platinum (Pt) in Fm-3m
functional: GGA-PBEsol
volume: 15.0 Å³/atom
measured: volume 15.08 Å³/atom (diffraction)